Computed values

With PET-OMAD-S (machine-learned potential), we obtain for Hf2BiNaO6 in P4/mmm (at 5 GPa) a volume of 13.1 Å³/atom. Calculations on Al2GaBP4 in Cm with HSE06@PBE yield a calculated band gap of 1.44 eV. Calculations on PbTiBa2O6 in Amm2 with TPSS (remark: doubtful) yield a hole mass (harmonic mean over directions) of 1.268 m_e. Calculations on MoNb3S8 in Pmm2 (under uniaxial strain of +2% in the [001] direction) with rev-vdW-DF2 yield a lattice constant a of 3.270 Å, a lattice constant b of 12.11 Å, a lattice constant c of 5.817 Å, a density of 4.549 g/cm³, a mean distance to the nearest neighbour of 2.454 Å and a shortest distance from Nb to its first shell of neighbours of 2.460 Å. With r2SCAN, we obtain for PbZrO3 (lead zirconium oxide) in Amm2 (under uniaxial strain of +2% in the [010] direction) a calculated smallest direct gap of 3.366 eV. With PBEsol, we obtain for MnS (manganese monosulfide) in P63/mmc (constrained to the MnSe lattice) a density of states within about 0.2 eV of the Fermi level of 0.610 states/eV per atom, a mean Fermi velocity of 4.020 10⁵ m/s, a spin polarisation near the Fermi level of 26.25 % and a largest spin moment on one atom of 3.792 μB. In experiments on unstrained MnS (α, Fm-3m), the ordered moment is 5 μB (for Mn, 4.2 K). Calculations on half-Heusler yttrium platinum antimonide (+2% equibiaxial strain in (001)) with HSE06 yield a calculated band gap of 0.69 eV. As measured, unstrained YPtSb (F-43m) has a band gap of 0.16 eV (high-temperature resistivity). Calculations on ZnCdCa2O4 in P4/mmm with SevenNet-0 (machine-learned potential) yield a bulk modulus of 115 GPa. With LDA, we obtain for Ir (iridium) a volume of 13.8 Å³/atom. When Ir (Fm-3m) is measured, the volume is 14.15 Å³/atom (diffraction). Calculations on Cu2KBN2 in I4/mmm with LDA yield a lowest optical phonon at the zone centre (negative if imaginary) of -159.7 cm⁻¹. Calculations on BiPbO2Cl in Cmcm with HSE06@PBE yield a calculated smallest direct gap of 2.977 eV. In experiments on it, the optical gap is 2.45 eV (at an unstated temperature, by diffuse reflectance, on a powder). With PBEsol, we obtain for Ti2BaEuO6 in P4/mmm (remark: doubtful) a density of states within about 0.2 eV of the Fermi level of 0.663 states/eV per atom and a spin polarisation near the Fermi level of 71.66 %. Calculations on NbKS3 in R3m with SevenNet-0 (machine-learned potential) (remark: without LO-TO splitting) yield a highest zone-center phonon frequency of 462 cm-1. With SCAN, we obtain for GaBNP in P3m1 (at 6 GPa) a calculated band gap of 0.00 eV. With HSE06@PBE, we obtain for Cd2SnGeO6 in R3 (on the lattice of Zn2SnGeO6) a calculated smallest direct gap of 4.013 eV. With PET-OMat-S (machine-learned potential), we obtain for rock-salt CaS in Fm-3m (+2.4% biaxial strain in the (111) plane) a lowest optical phonon at the zone centre (negative if imaginary) of 197.9 cm⁻¹.